Calculated properties

ZrSSe (Pmn2₁) by r2SCAN+rVV10 → calculated density 4.537 g cm⁻³, mean nearest-neighbour (NN) spacing 2.600 Å, cell length a 3.735 Å, length of lattice vector b 6.459 Å, cell length c 12.27 Å, mean Zr-site bond distance (CN = 6) 2.629 Å
Pt₄SiGe (Imma) by LDA (VWN) → density of states N(E) averaged over approximately EF ± 0.4 eV 0.249 states/eV per atom
corundum-type gallium sesquioxide by BLYP → volume 11 Å³ per atom; vs expt.: Ga2O3 (C2/m): volume = 10.44 Å³/atom (273 K, diffraction)
CsZnScF₆ (P312) by HSE06 hybrid DFT (remark: doubtful) → hole conductivity effective mass (directional harmonic mean) 4.116 m0
CaNiRuSi2 (I-4m2) by r2SCAN-L → formation energy -0.7 eV per atom
HgSnSTe (C2/m) by r2SCAN+SOC → density of states N(E) averaged over approximately EF ± 0.2 eV 0.309 states/eV per atom
AsP₃ (P3̄m1) by r2SCAN+D3(BJ) → volume 22 Å³ per atom
BaSrGa₂Sn₂ (P4mm) by HISS → density of states N(E) averaged over approximately EF ± 0.2 eV 0.429 states/eV per atom
La₂AlGa (Amm2) by DFT (PBEsol) → formation energy -0.5 eV per atom
SrNi₂As₂ (I4/mmm), biaxially strained by +1.5% in the (100) plane by MACE-MPA-0 (machine-learned potential) → volume 18 Å³ per atom
In₃Ga₃PAs₅ (Pmm2) by HSE06 hybrid DFT → computed band-gap energy 0.7 eV
Mg₂TiGeO₆ (C2/m) by SCAN+rVV10 → hole conductivity effective mass (directional harmonic mean) 1.007 m0
AgCuGa₂S₂Te₂ (C2) by optPBE-vdW → formation energy -0.4 eV per atom
Cu3SbTe2S2 (Cmm2) by HSE06 hybrid DFT → formation energy -0.2 eV per atom
SrTe2 (C2/c) by DFT (PBEsol) → softest optical mode frequency at q = 0 (negative if unstable) 37.85 1/cm, average lattice thermal conductivity at 300 K 1.115 W/m·K, mean phonon thermal conductivity κph at 300 K, excluding phonon-isotope scattering 1.118 W/m·K
CsRb₂I₃ (P3̄m1) by DFT-LDA → ΘD (elastic) 111.6 K
YZrNb₂Ge₂ (P4mm) by SCAN → volume 20 Å³ per atom
Sr₃InO (Pm3̄m), biaxially strained by +1% in the (001) plane by SevenNet-l3i5 (machine-learned potential) (remark: without LO-TO splitting) → ω_max(Γ) 236 1/cm
cadmium carbodiimide (CdCN₂) (R3̄m), biaxially strained by +1% in the (0001) plane by r2SCAN meta-GGA → cell length a 3.583 Å, cell length c 14.46 Å, calculated density 4.723 g cm⁻³, mean nearest-neighbour (NN) spacing 1.517 Å, shortest N–neighbor distance in the first coordination shell 1.228 Å, maximum distance from N to its first-shell neighbors 1.228 Å; vs expt.: unstrained CdCN2 (R-3m): a = 3.532, c = 14.555 Å (diffraction)
trichromium silicide (Cr₃Si) (Fm3̄m), +1.6% axial strain along [001] at fixed cross-section by DFT (PBEsol) → density of states N(E) averaged over approximately EF ± 0.2 eV 0.851 states/eV per atom, mean Fermi velocity ⟨vF⟩ 2.864 10⁵ m/s, spin polarisation near the Fermi level -3.40 %, highest spin moment of any atom 0.727 Bohr magnetons, total energy per atom referenced to zero strain 2.637 meV atom⁻¹, uniaxial stress (+ tensile, − compressive) 4.792 GPa
CsRbLiSb (P2₁/m) by AM05 → computed smallest direct gap 0.977 eV
VMo₃N₄ (P3̄m1) by HSE06 hybrid DFT → volume 9 Å³ per atom
TaAsO₅ (P4/n) by DFT-LDA (remark: doubtful: it includes the strain energy of another functional's geometry) → formation energy -2.3 eV per atom
TiNbSn₂As₂ (P4mm) by TPSS → density of states N(E) averaged over approximately EF ± 0.2 eV 0.349 states/eV per atom